First-principles data

Hf1 Hg1 S2 (R-3m)
functional: PET-OMAD-S (machine-learned potential)
heat of formation: -1.16 eV per atom

S3 Se2 Te1 V3 (P3m1)
functional: HSE06+D3(BJ)
N(E) within ~0.2 eV of EF: 0.065 states/eV per atom
spin polarization near EF: 26.98 %
maximum spin magnetic moment on a single atom: 1.296 Bohr magnetons

V (Im-3m)
functional: DFT (r2SCAN)
a: 2.983 Å
D_calc: 6.371 g cm⁻³
mean nearest-neighbour (NN) spacing: 2.584 Å
shortest V–neighbor distance in the first coordination shell: 2.584 Å
maximum distance from V to its first-shell neighbors: 2.584 Å
observed: a = 3.03 Å (bcc), density = 6.1 g/cm³ (bcc)

Pd5 Pt2 (C2/m)
functional: DFT (PBEsol)
theoretical Eg: 0.00 eV

Cd1 Cl8 Cu4 Hg1 (Amm2)
functional: GFN1-xTB (tight binding)
remark: without LO-TO splitting
highest optical phonon frequency at Γ: 259 cm⁻¹

Co1 Ni1 Sn2 Sr1 (P4/nmm), (001) plane strained biaxially by +1%, remaining dimensions unchanged
functional: DFT (PBEsol)
N(E) within ~0.2 eV of EF: 0.871 states/eV per atom
strain energy Es: 2.114 meV atom⁻¹
average of the two in-plane principal stresses (tension taken as positive): 1.787 GPa

Cr1 N1 V2 Zn1 (P4/mmm), lattice parameters set to CrFe2ZnN values
functional: DFT (r2SCAN)
remark: doubtful
elastic constant C33: 317.9 GPa
elastic constant C44: 77.87 GPa
maximum spin magnetic moment on a single atom: 1.745 Bohr magnetons
isotropic Poisson ratio (VRH): 0.314
aggregate compressional wave velocity VP: 6.924 km s⁻¹
transverse acoustic velocity vT in polycrystalline form: 3.609 km s⁻¹

As3 B2 Ga2 Sb1 (P3m1), under biaxial strain of -1% in the (10-10) plane
functional: hybrid DFT (HSE06)
theoretical Eg: 0.00 eV

Ag1 Cu4 Pt3 (Pmm2), -3% uniaxial strain parallel to [010]
functional: hybrid DFT (HSE06)
remark: doubtful
strain energy Es: 3.081 meV atom⁻¹

Mo1 Pt3 (Pmmm)
functional: MACE-MPA-0 (machine-learned potential)
volume: 15.4 Å³/atom

ZnS (zinc sulfide) (P63mc), 10 GPa
functional: DFT (PBEsol)
electron effective mass m*: 0.19 m₀
observed: ZnS (phase not stated) at ambient pressure: electron mass = 0.28 m_e (at Γ)

Bi2 Br1 Cl1 O8 Sb4 (I4/mmm)
functional: SevenNet-l3i5 (machine-learned potential)
lowest zone-centre optic mode frequency (negative when imaginary): 42.13 cm⁻¹

In1 K1 Se2 (R-3m)
functional: SevenNet-l3i5 (machine-learned potential)
elastic constant C44: 14.70 GPa
isotropic Poisson ratio (VRH): 0.302
aggregate compressional wave velocity VP: 3.419 km s⁻¹
transverse acoustic velocity vT in polycrystalline form: 1.820 km s⁻¹
Debye temperature from elastic wave velocities: 199.0 K

Al1 Cr1 F6 (P4/mmm), two-up, one-down spin sequence
functional: WC
maximum spin magnetic moment on a single atom: 2.694 Bohr magnetons
magnetic energy difference ΔE vs. the FM-start calculation: -39.12 meV per Cr atom

Pt5Cu (P-6m2)
functional: EAM (force field)
shear modulus (VRH average): 55.24 GPa
Hill-averaged Young's modulus: 153.4 GPa
elastic constant C11: 359.9 GPa
elastic constant C12: 231.1 GPa
elastic constant C13: 167.3 GPa
elastic constant C33: 264.1 GPa

C1 Co2 Pb2 Y2 (C2/m)
functional: DFT (PBEsol)
heat of formation: -0.32 eV per atom

Pt1 Sc6 Te2 (P-62m)
functional: hybrid DFT (HSE06)
N(E) within ~0.2 eV of EF: 0.844 states/eV per atom

O6 Sn1 Sr2 Ti1 (P4/mmm)
functional: DFT (PBEsol)
D_calc: 5.752 g cm⁻³
mean nearest-neighbour (NN) spacing: 2.123 Å
a: 3.989 Å
lattice parameter c: 7.943 Å
average distance from the Sn site to its 6 nearest neighbors: 2.015 Å

Bi1 Ga2 Sb1 (P-4m2), P-4m2 configuration, 17% heteroatomic pairs
functional: DFT (r2SCAN)
a: 4.418 Å
lattice parameter c: 24.93 Å
D_calc: 6.417 g cm⁻³
mean nearest-neighbour (NN) spacing: 2.699 Å

Al1 Hg1 In1 S2 Te2 (C2)
functional: DFT (LDA)
electron effective mass m*: 0.13 m₀

In4 Mn1 Rh2 (P4/mmm)
functional: MACE-MPA-0 (machine-learned potential)
elastic constant C44: 51.43 GPa
highest Γ-point phonon frequency of the simulation cell: 192.8 cm⁻¹
isotropic Poisson ratio (VRH): 0.352
aggregate compressional wave velocity VP: 3.892 km s⁻¹
transverse acoustic velocity vT in polycrystalline form: 1.860 km s⁻¹
Debye temperature from elastic wave velocities: 232.7 K

Pb3ZrTiRuO9 (Amm2), +2.4% biaxial strain in the (100) plane
functional: PBEsol+U
N(E) within ~0.4 eV of EF: 0.229 states/eV per atom
spin polarization near EF: -33.15 %
maximum spin magnetic moment on a single atom: 1.169 Bohr magnetons

chalcostibite CuSbS2 (Pnma), -1.2% uniaxial strain along [010]
functional: M06-2X
theoretical Eg: 4.35 eV
observed: CuSbS2 (Pnma): optical gap = 1.4 eV (taken as an indirect edge, at an unstated temperature, by diffuse reflectance, on a powder)

Pd1 Pt5 Se12 (C2/m)
functional: r2SCAN+D3(BJ)
heat of formation: -0.42 eV per atom